Calculated properties

Ba3AgCu2S3F3 (Pmmn) was studied in r²SCAN, where its ΔH$_{f}$ equals -2.26 eV atom⁻¹.
Within r²SCAN+rVV10, In2 S6 Ta3 (P$\bar{6}$2m, no. 189) is found to have a ΔH$_{f}$ of -1.04 eV atom⁻¹.
Within r²SCAN, Hf1 Pd3 (I4/mmm, no. 139) is found to have a ΔH$_{f}$ of -0.81 eV atom⁻¹. Experimentally, Hf1 Pd3 (P63/mmc) has a formation enthalpy of -354 kJ/mol, or -0.917 eV per atom.
Within r²SCAN+rVV10, tin telluride (Cmcm, no. 63) is found to have a ΔH$_{f}$ of -0.26 eV atom⁻¹. As measured, SnTe (Fm-3m) has a formation enthalpy of -15.04 kcal/mol.